Ti3O5(OH)2 [C2/m] by revPBE+D3 → calculated least direct gap 3.19 eV [experimental value: Ti3O5(OH)2 (layered trititanate, C2/m): band gap 3.65 eV (nanostructure, UV-vis diffuse reflectance)]
tetragonal TiRh by RPBE → spin moment of Ti 0.00 μB